When CaMn(BO3)2 in R-3 is calculated with r2SCAN+U, the calculated minimum direct energy gap is 2.66 eV.
We ran r2SCAN+rVV10 on AlInNa2S4 in I-4 and found that its calculated minimum direct energy gap is 3.21 eV.
We ran HSE06 hybrid DFT on AlSeCl in P21/c and found that its calculated minimum direct energy gap is 4.99 eV.
We ran r2SCAN meta-GGA on Cs2NaCu3F12 in C2 and found that its calculated minimum direct energy gap is 1.07 eV.
When PbRhMgSc in F-43m is calculated with HSE06 hybrid DFT, the calculated minimum direct energy gap is 0.78 eV.
We ran HSE06 hybrid DFT on InLuCs2Cl6 in R-3 and found that its calculated minimum direct energy gap is 4.21 eV.
When lithium metaarsenite (LiAsO2) in P2/c is calculated with HSE06 hybrid DFT, the calculated minimum direct energy gap is 5.34 eV.
We ran r2SCANh on KLiMoO4 in P63 and found that its calculated minimum direct energy gap is 5.92 eV, its density is 2.86 g/cm³ and its E_compound − E_competing phases is 13 meV per atom.
We ran HSE06 hybrid DFT on α-Al2O3 in R-3c and found that its calculated minimum direct energy gap is 8.10 eV. In the lab, it shows a band gap of 8.8 eV.
We ran r2SCANh on Zn2SiS4 in P-42m and found that its calculated minimum direct energy gap is 3.77 eV, its density is 3.38 g/cm³ and its E_compound − E_competing phases is 36 meV per atom.
We ran HSE06 hybrid DFT on KSn2Cl5 in I4/mcm and found that its calculated minimum direct energy gap is 3.84 eV and its calculated E_gap with SO coupling is 3.68 eV.
We ran r2SCAN+rVV10 on Au3Na2CsAs2 in R-3m and found that its calculated minimum direct energy gap is 0.47 eV.
We ran HSE06 hybrid DFT on LaBr2F in P63/mmc and found that its calculated minimum direct energy gap is 4.94 eV.
When SnGa2TeSe2 in P3m1 is calculated with HSE06 hybrid DFT, the calculated minimum direct energy gap is 0.70 eV.
When CaSnB2O6 in R-3 is calculated with r2SCAN meta-GGA, the calculated minimum direct energy gap is 5.10 eV.
When potassium alanate (KAlH4) in C2/c is calculated with HSE06 hybrid DFT, the calculated minimum direct energy gap is 5.79 eV, the density is 1.28 g/cm³ and the E_compound − E_competing phases is 9 meV per atom. In experiments on KAlH4 (Pnma), the density is 1.24 g/cm³.
We ran r2SCAN meta-GGA on CuMnO2H2F2 in Cc and found that its calculated minimum direct energy gap is 0.50 eV.
We ran HSE06 hybrid DFT on Ga2Na2As2O in P-6m2 and found that its calculated minimum direct energy gap is 1.60 eV.
When Na4AsI in I41/amd is calculated with HSE06 hybrid DFT, the calculated minimum direct energy gap is 1.45 eV.
When CrVO4-type thallium(III) phosphate is calculated with HSE06 hybrid DFT, the calculated minimum direct energy gap is 3.07 eV, the density is 6.26 g/cm³ and the E_compound − E_competing phases is -1 meV per atom.
When Al2GaP3 in P3m1 is calculated with r2SCANh, the calculated minimum direct energy gap is 2.92 eV, the density is 2.94 g/cm³ and the E_compound − E_competing phases is 2 meV per atom.
We ran HSE06 hybrid DFT on KCuSe in P-6m2 and found that its calculated minimum direct energy gap is 1.38 eV.
When RuRhGaGe2 in Pcca is calculated with HSE06 hybrid DFT, the calculated minimum direct energy gap is 0.36 eV.
We ran HSE06 hybrid DFT on WBiLuO6 in Pc and found that its calculated minimum direct energy gap is 4.05 eV, its density is 9.23 g/cm³ and its E_compound − E_competing phases is 20 meV per atom.
We ran HSE06 hybrid DFT on BaSiO3 in R-3m and found that its calculated minimum direct energy gap is 5.59 eV.
We ran r2SCAN+D4 on lutetium oxychloride (LuOCl) in Pmmn and found that its calculated minimum direct energy gap is 5.60 eV.
We ran HSE06 hybrid DFT on NaKSe in Pnma and found that its calculated minimum direct energy gap is 3.03 eV.
We ran r2SCAN+rVV10 on Ruddlesden–Popper Pb2Cs3Br7 and found that its calculated minimum direct energy gap is 2.31 eV.
When NaCsS in P4/nmm is calculated with r2SCAN meta-GGA, the calculated minimum direct energy gap is 3.18 eV.
When Ac2PdTe4 in P4/mmm is calculated with HSE06 hybrid DFT, the calculated minimum direct energy gap is 0.51 eV.
We ran r2SCANh on Cu3BS3 in Cmc21 and found that its calculated minimum direct energy gap is 2.10 eV, its density is 4.87 g/cm³ and its E_compound − E_competing phases is 116 meV per atom.
We ran HSE06 hybrid DFT on Cs2ThF6 in P-3 and found that its calculated minimum direct energy gap is 8.52 eV, its density is 4.80 g/cm³ and its E_compound − E_competing phases is 49 meV per atom.